Computed values

According to SOGGA11, trigonal Sn₂GeSe₃ (space group P3m1) (-0.8% (112̄0) biaxial strain) (remark: doubtful: differences from other cells or methods may come from unequal k-meshes, smearings or other settings; without LO-TO splitting) has a highest phonon wavenumber at q = 0 (without LO–TO splitting) of 184 cm^-1.
According to TASK, Cd3Sn2SeTe4 (space group I4mm) (on the lattice of Pb3Sn2SeTe4) (remark: doubtful: a control may not isolate what it is meant to, or may not be quite as described) has a near-Fermi-level density of states (DOS, window half-width ≈ 0.2 eV) of 0.093 states/eV per atom.
At the PBEsol level, tetragonal CaHfAu₂ (space group P4/mmm) shows a ⟨ρλ⟩ (orientational average) of 12.36 10⁻¹⁶ Ω m², a product of resistivity and electron mean free path in the ab plane of 9.849 10⁻¹⁶ Ω m², a ρλ figure of merit for c-axis transport of 25.26 10⁻¹⁶ Ω m², an isotropic Poisson ratio (VRH) of 0.340, a polycrystalline longitudinal sound velocity of 3.306 km s⁻¹ and a polycrystalline transverse sound velocity of 1.630 km s⁻¹.
At the HSE06 level, r-BN (space group R3m) (-1.5% biaxial strain in the (0001) plane) shows a computed E_g^dir of 6.239 eV. When BN (hexagonal (h-BN), P63/mmc) is measured, the smallest direct gap is 6.4 eV (film, 300 K, photocurrent spectroscopy).